Computed values

Compound; Symmetry; System; experimental value; Functional; Remark; Result
Cs₂AuInBr₆; P4/mmm; -; -; DFT (PBE); -; N(E) within ~0.2 eV of EF 0.094 states/eV per atom
GeSi₂N₄; Cc; (001) in-plane biaxial strain of -3%, no out-of-plane cell relaxation; -; DFT (PBE); -; theoretical lowest direct bandgap 3.804 eV
MgCoO3; Pm-3m; -; -; PET-OMat-S (machine-learned potential); -; lowest optical phonon frequency at Γ (imaginary shown as negative) -228.9 cm^-1
TiGeO₄; F4̄3m; at 6 GPa; -; rSCAN; -; volume 21.6 Å3/atom
CdZnGe₂O₆; R3; -; -; MACE-MPA-0 (machine-learned potential); without LO-TO splitting; highest Γ-point phonon frequency 648 cm^-1
Ti₃CN₂; C2/m; -; -; GFN1-xTB (tight binding); -; lowest optical phonon frequency at Γ (imaginary shown as negative) 117.8 cm^-1
MoP; P-6m2; -1% uniaxial strain along [11-20]; unstrained MoP (P-6m2): highest zone-centre phonon 409 cm⁻¹ (single crystal, Raman at room temperature); MACE-MPA-0 (machine-learned potential); without LO-TO splitting; highest Γ-point phonon frequency 229 cm^-1
Zn₃CTe; Pmmm; -; -; PET-OMAD-S (machine-learned potential); -; volume 17.1 Å3/atom
WMoO₆; P4cc; -; -; DFT (PBEsol); doubtful; average electron effective mass 0.25 m_0
MnZnTe₂; P6̄m2; -; -; MACE-MPA-0 (machine-learned potential); -; lowest optical phonon frequency at Γ (imaginary shown as negative) -96.23 cm^-1
In3GaO6; R3; +4.5% shear strain between [11-20] and [0001]; -; DFT-LDA; doubtful; orientationally averaged effective hole mass (harmonic average) 1.573 m_0
chalcopyrite AgGaSe₂; I4̄2d; -; highest zone-centre phonon 252.1 cm⁻¹ (polarised infrared spectroscopy); r2SCAN meta-GGA; without LO-TO splitting; highest Γ-point phonon frequency 240 cm^-1
tetragonal WO₃; P4/ncc; -; "a = 5.288, c = 7.863 Å (diffraction); WO3 (P21/c): density 7.16 g/cm³ (crystalline, approximate)"; r2SCAN meta-GGA; -; "lattice parameter along the a axis 5.244 Å; theoretical density 7.082 g/cm^3"
rhombohedral KNbO3; R3m; +2% biaxial strain in the (0001) plane; -; DFT (PBEsol); -; average electron effective mass 0.71 m_0
GaAsP₂Te₆; P2₁; -; -; rev-vdW-DF2; -; formation energy 0.10 eV atom⁻¹
Bi₃SbTe₆; -; two-dimensional structure; -; HSE06 hybrid DFT; -; theoretical band gap 1.29 eV
MoSSe; P6̄m2; ε_[112̄0] = +2%, uniaxial; -; rev-vdW-DF2; -; "lattice parameter along the a axis 3.237 Å; lattice parameter c 12.63 Å; theoretical density 5.925 g/cm^3; average distance from each atom to its closest neighbor 2.470 Å; shortest S nearest-neighbour distance 2.419 Å; largest S–ligand distance in the first coordination shell 2.437 Å"
SnSiGe2O8; P-1; -0.5% biaxial strain in the (001) plane; -; SevenNet-0 (machine-learned potential); -; volume 9.9 Å3/atom
W3ReS8; P-6m2; at 0.5 GPa; -; PBE+D3(BJ); -; theoretical band gap 0.00 eV
Ga₂AlBAs₄; Cm; -; -; MACE-MPA-0 (machine-learned potential); -; Debye temperature (elastic) 329.9 K
Ag₂PdO₂; Immm; at 8 GPa; -; PET-OMat-S (machine-learned potential); without LO-TO splitting; highest Γ-point phonon frequency 479 cm^-1
NaYbS₂; R3̄m; -; volume 21.68 Å³/atom (293 K, diffraction); LAK; -; volume 22.0 Å3/atom
PtNi₃CuAl₃; P4mm; -; -; DFT (PBE); -; formation energy -0.58 eV atom⁻¹
YSc₂InN₄; Pmmm; -; -; DFT (PBEsol); -; formation energy -1.41 eV atom⁻¹
CdHgMg₃Se₅; Imm2; -; -; DFT (PBE); -; volume 28.2 Å3/atom
W2TeO9; Cmmm; -2.4% uniaxial strain along [100]; -; DFT (PBE); -; theoretical lowest direct bandgap 1.416 eV
Ge₂SnMgO₄; P4mm; at 6 GPa; -; rVV10; -; volume 14.0 Å3/atom
HfTi₃N₄; R3̄m; +2% strain along [0001], no Poisson relaxation; -; SCAN; -; theoretical band gap 0.00 eV
GaTe; -; two-dimensional structure; -; HSE06@PBE; -; ionization potential 5.67 eV
Nb₄AlTe₈; F4̄3m; -; -; DFT (PBE); doubtful; N(E) within ~0.4 eV of EF 0.557 states/eV per atom
Ba2Pd7Hg3O14; C2/m; +1.2% uniaxial strain along [001]; -; r2SCAN+D3(BJ); -; N(E) within ~0.4 eV of EF 0.156 states/eV per atom
spinel CoCr₂O₄; Fd3̄m; -2.4% (001) biaxial strain; unstrained CoCr2O4 (spinel, Fd-3m): saturation moment per atom 0.0257 μB (4 K); DFT (PBEsol); -; net magnetization 1.27 μ_B/atom